| compound | symmetry | system | functional | result | lab value |
|---|---|---|---|---|---|
| monoclinic Sr₂ScIn₃O₈ | Cm | - | r2SCAN+D3(BJ)-ATM | theoretical band gap 2.84 eV | - |
| rhombohedral VTi₂Se₆ | R3̄ | using the SnTi₂Se₆ cell parameters | HSE06+D3(BJ) | density of states within about 0.2 eV of the Fermi level 0.150 states/eV per atom; spin polarisation near the Fermi level 80.61 %; largest spin moment on one atom 1.227 μB | - |
| tetragonal Co₂NiAl₃ | P4/mmm | - | BEEF-vdW | density of states within about 0.4 eV of the Fermi level 0.557 states/eV per atom | - |
| zinc-blende ZnS | - | - | DFT-PBEsol | volume 19.2 Å³ per atom | volume = 20.51 Å³/atom (diffraction) |
| monoclinic ordered Mg₀.₂₅Zn₀.₇₅GeO₃ | C2 | - | DFT-r2SCAN | mean electronic relative permittivity 3.582; long-wavelength refractive index (mean over directions) 1.893 | - |
| PtCl3I | C2/m | -1.2% biaxial strain in the (001) plane | LC-ωPBE+SOC | theoretical band gap 5.86 eV | - |
| cubic In₄LaY | F4̄3m | - | DFT-r2SCAN | density 7.246 g/cm³; mean distance to the nearest neighbour 3.203 Å; lattice constant a 8.572 Å; mean distance from the In site to its 6 nearest neighbours 3.031 Å | - |
| rhombohedral ordered Mg₀.₅Hg₀.₅S | R3̄m | - | DFT-HSE06 | theoretical smallest direct gap 3.090 eV | - |